Computed values

Task: estimate the PBE result for RbAuTe (Cmcm).
Answer: crystallographic density Dx 5.47 g cm⁻³, energy relative to the most stable decomposition products 12 meV per atom and atomization energy per atom 2.75 eV atom⁻¹

Task: estimate the HSE06 result for ThIF₃ (P6̄m2).
Answer: calculated energy band gap 3.22 eV

Q: What does r2SCAN give for Fe₂HfGe (Fm3̄m)?
A: The heat of formation is -0.14 eV atom⁻¹.

Q: What does r2SCAN give for Ba₂Mn₂SnP₄ (P4̄m2)?
A: The crystallographic density Dx is 4.82 g cm⁻³, the energy relative to the most stable decomposition products is 60 meV per atom and the atomization energy per atom is 3.90 eV atom⁻¹.

Task: estimate the r2SCAN result for B₂C₂N (I4₁/amd).
Answer: mean atomic volume 6.1 Å^3/atom

Task: estimate the r2SCAN+U+rVV10 result for MnRuBr₆ (P312).
Answer: mean atomic volume 27.4 Å^3/atom

Task: estimate the HSE06 result for Ba₄Ta₂O₉ (P3̄m1).
Answer: calculated Eg (direct) 4.95 eV

Task: estimate the r2SCAN result for RbCr₃S₅ (C2/m).
Answer: average discharge voltage to a 0.05 V cutoff vs. Li metal 1.20 V, Li storage capacity down to 0.05 V 667 mAh/g and volume change on Li uptake down to 0.05 V 106 %

Q: What does r2SCAN+rVV10 give for KMnHCl₂ (P4/mmm)?
A: The magnetic moment is 0.00 Bohr magnetons per atom.

Q: What does r2SCAN+U give for Zn₂Mn₃O₈ (C2/m) (remark: the magnetic order is undecided)?
A: The highest magnetic moment on any atom is 2.64 μ_B, the magnetization is 0.79 T and the energy of the lowest non-ferromagnetic order relative to the ferromagnetic state is 0.0 meV per magnetic atom.

Q: What does r2SCAN+rVV10 give for ferrous oxide (I4̄m2)?
A: The highest magnetic moment on any atom is 3.13 μ_B and the energy of the lowest non-ferromagnetic order relative to the ferromagnetic state is -50.2 meV per magnetic atom.
Experimentally, FeO (Fm-3m) has an ordered moment of 4.03 μB (for Fe, for the composition Fe₀.₉₉O, at 8 K, by neutron diffraction, on a powder).

Q: What does HSE06 give for scheelite-type zirconium orthogermanate?
A: The heat of formation is -2.66 eV atom⁻¹.